Computed values

1. Heusler SnCuRh2 (Fm-3m, #225), +2.4% (001) biaxial strain: DFT (PBEsol) (remark: without LO-TO splitting) highest phonon wavenumber at q = 0 (without LO–TO splitting) 205 cm⁻¹
2. tellurium-I, pressurized to 1.5 GPa: vdW-DF-C09 (remark: without LO-TO splitting) highest phonon wavenumber at q = 0 (without LO–TO splitting) 125 cm⁻¹ [experiment: Te (P3221) at ambient pressure: highest zone-centre phonon 142 cm⁻¹ (Raman)]
3. hexagonal ordered W0.5Mo0.5S2 (P-6m2, #187), under uniaxial strain of +1.5% in the [0001] direction, other dimensions fixed: GFN1-xTB (tight binding) (remark: doubtful: it relaxed to a cell whose proportions differ from the given one's by over 8%; without LO-TO splitting) highest phonon wavenumber at q = 0 (without LO–TO splitting) 444 cm⁻¹
4. orthorhombic TiSnSrBaO6 (Pmm2, #25): SevenNet-l3i5 (machine-learned potential) (remark: without LO-TO splitting) highest phonon wavenumber at q = 0 (without LO–TO splitting) 729 cm⁻¹